Task: estimate the r²SCAN result for U$_2$ReIr [Pmm2, no. 25].
Answer: mass per unit volume 19.36 g/cm3, energy of cohesion 6.63 eV/atom and electronic DOS g(E$_F$) 0.758 per eV per atom

Task: estimate the r2SCAN+rVV10 result for rock-salt YBi [Fm-3m].
Answer: net magnetization 0.00 μB/atom

Task: estimate the r2SCAN+rVV10 result for In$_3$TaS$_4$ [I-43m, no. 217].
Answer: calculated electronic band gap 2.19 eV

Q: What does r2SCAN+rVV10 give for NdSb$_7$Te$_2$ [R-3m, no. 166]?
A: The volume is 31.3 A^3/atom.

Q: What does r2SCAN+U give for Fe$_4$F$_{13}$ [Cm, no. 8]?
A: The mass per unit volume is 3.51 g/cm3 and the energy relative to competing phases is 48 meV per atom.

Q: What does r²SCAN give for ScPtGe [P6$_3$/mmc, no. 194]?
A: The net magnetization is 0.00 μB/atom.

Q: What does r²SCAN give for CaBeGe [P4/nmm, no. 129]?
A: The mass per unit volume is 3.62 g/cm3, the energy relative to competing phases is 61 meV per atom, the energy of cohesion is 3.70 eV/atom and the electronic DOS g(E$_F$) is 0.10 per eV per atom.

Task: estimate the GGA-PBE result for CsBa2Cl5 [I4/mcm].
Answer: volume 35.6 A^3/atom

Task: estimate the r²SCAN result for La$_2$Ir$_7$ [R-3m, no. 166].
Answer: mass per unit volume 16.39 g/cm3, energy relative to competing phases 20 meV per atom, energy of cohesion 6.92 eV/atom and electronic DOS g(E$_F$) 0.88 per eV per atom

Q: What does r²SCAN give for Pa$_2$O$_4$S [R-3m, no. 166]?
A: The E$_f$ is -3.44 eV/atom.

Q: What does r²SCAN give for W$_2$FeB$_6$ [R-3m, no. 166]?
A: The largest site-resolved magnetic moment is 2.13 Bohr magnetons, the magnetic polarization J is 0.00 T, the magnitude of the spin polarization at the Fermi level is 0.0 % and the energy advantage of parallel spin alignment over the best alternative arrangement is -11 meV per magnetic atom.

Q: What does LDA give for RbBiTi$_2$O$_6$ [R3m, no. 160] (compare: mixture)?
A: The volume in the local-density approximation is 12.16 A^3/atom and the LDA formation energy is -2.708 eV/atom.

Q: What does r²SCAN give for Sr$_2$Ca$_2$Al$_5$ [P6$_3$/mmc, no. 194]?
A: The net magnetization is 0.00 μB/atom.

Task: estimate the r²SCAN result for Ti$_3$WB$_6$ [Amm2, no. 38].
Answer: E$_f$ -0.98 eV/atom

Task: estimate the r²SCAN result for NH$_3$ phase I.
Answer: net magnetization 0.00 μB/atom

Task: estimate the GGA-PBE result for CaCuN [P42/mmc].
Answer: mass per unit volume 4.20 g/cm3, energy relative to competing phases -50 meV per atom and energy of cohesion 4.10 eV/atom

Task: estimate the r²SCAN result for Na$_2$AuH$_6$ [Fm-3m, no. 225].
Answer: volume 10.5 A^3/atom

Task: estimate the GGA-PBE result for NbMoB$_4$ [P6/mmm, no. 191].
Answer: E$_f$ -0.51 eV/atom

Task: estimate the r2SCAN+U result for Ca$_2$Fe$_2$O$_5$ [Pmm2, no. 25].
Answer: volume 12.1 A^3/atom
Experimentally, Ca2Fe2O5 (Pnma) has a volume of 12.40 Å³/atom (diffraction).

Q: What does r²SCAN give for Al$_3$BO$_6$ [P1, no. 1]?
A: The E$_f$ is -3.06 eV/atom.

Q: What does r²SCAN give for Mn$_2$CuH$_4$ [Fd-3m, no. 227]?
A: The net magnetization is 0.78 μB/atom.

Q: What does r2SCAN+rVV10 give for KHSO$_4$ [P2$_1$, no. 4]?
A: The volume is 13.3 A^3/atom.
In experiments on KHSO4 (Pbca), the volume is 13.95 Å³/atom (diffraction).

Task: estimate the HSE result for Cd(NH3)I2 [R3m].
Answer: calculated electronic band gap 3.30 eV

Task: estimate the r2SCAN+U+rVV10 result for Ca$_4$CoO$_5$ [R-3m, no. 166] (remark: the magnetic order is undecided).
Answer: largest site-resolved magnetic moment 2.65 Bohr magnetons and energy advantage of parallel spin alignment over the best alternative arrangement 0.0 meV per magnetic atom